First-principles data

Within r2SCAN meta-GGA, a neutral Au vacancy in Ti$_{6}$PtAu (space group Pm-3) (simulation box of 32 atoms) is found to have a mean outward shift of the defect site's first shell of neighbours of 0.029 Å and a largest shift of a host atom of 0.031 Å.

Within DFT (PBEsol), CsKMgCdSb$_{2}$ (space group Pmm2) is found to have a volume of 33.5 Å³ per atom.

MgZr$_{3}$N (space group Pmmm) was studied in r²SCAN+D3(BJ)-ATM, where its density of states within about 0.4 eV of the Fermi level equals 0.568 states/eV per atom.

Within DFT (PBEsol), MgLa$_{2}$Sn$_{8}$ (space group Cmmm) is found to have a density of states within about 0.4 eV of the Fermi level of 0.547 states/eV per atom.

Within mBEEF, HfTiCr$_{6}$C$_{4}$N$_{4}$ (space group P-1) is found to have a density of states within about 0.4 eV of the Fermi level of 0.478 states/eV per atom.

The (110) surface of WSTe (space group F-43m) (9.0 Å film) was studied in HSE06 hybrid DFT, where its work function equals 5.04 eV.

VCo$_{2}$NiSi$_{5}$(100) (space group Imm2) (5.6 Å slab) was studied in r2SCAN meta-GGA, where its density of states within about 0.2 eV of the Fermi level equals 0.472 states/eV per atom.

Within DFT-LDA, a (10-11) film of Co2PtNi2 (about 9 Å thick (on the ordered crystal's own axes), with Pd for the outermost Co) is found to have a density of states within about 0.2 eV of the Fermi level of 1.386 states/eV per atom, a spin polarisation near the Fermi level of -59.90 % and a largest spin moment on one atom of 1.766 μB.

Within HSE06 hybrid DFT, a neutral Cu antisite on the Nb site in Nb$_{2}$MoCu (space group P4/mmm) (simulation box of 32 atoms) is found to have a density of states within about 0.4 eV of the Fermi level of 0.589 states/eV per atom.

A neutral Ni antisite on the Ge site in Ni$_{5}$GeS$_{2}$ (space group I4/mmm) (vs. pure elements, 32 atoms/cell) was studied in r²SCAN+rVV10 (remark: doubtful: the cells may be in different spin or electronic states, so their differences needn't come from the stated change), where its defect formation energy equals 1.51 eV.

GdGaO3 (space group C2/m) was studied in DFT (PBEsol), where its density equals 7.216 g/cm³, its mean distance to the nearest neighbour equals 2.025 Å, its lattice constant a equals 11.40 Å, its lattice constant b equals 3.277 Å, its lattice constant c equals 6.935 Å and its β of the conventional cell equals 102.4 °.

Within SCAN+rVV10, ordered Rb$_{0.5}$K$_{0.5}$C(010) (space group Pnma) (11.4 Å slab) is found to have an electron affinity of 0.54 eV.

Ti$_{5}$Mo$_{3}$(110) (space group P4/mmm) (11.2 Å slab) was studied in HSE06 hybrid DFT (remark: doubtful: it includes the strain energy of another functional's geometry), where its surface energy equals 2.21 J/m².

Within HSE06 hybrid DFT, a substitutional Cd impurity at the Mg site in wurtzite-derived MgGeN$_{2}$ (25% Cd-doped) is found to have a theoretical widest gap near the Fermi level of 3.389 eV and a theoretical gap between filled and empty levels of 3.389 eV. When MgGeN2 (Pna21) is measured, the band gap is 4.28 eV (film, optical transmittance).

A neutral Ca antisite on the Al site in CaCuZnAl (space group R3m) (simulation box of 32 atoms) was studied in DFT-LDA, where its density of states within about 0.4 eV of the Fermi level equals 0.438 states/eV per atom.

A substitutional Nb impurity at the Pt site (site 1 of 2) in SnPt$_{3}$Se$_{8}$ (space group P-3m1) (site fraction 1/9) was studied in r2SCAN meta-GGA (remark: doubtful: it includes the strain energy of another functional's geometry), where its substitution energy equals -0.57 eV.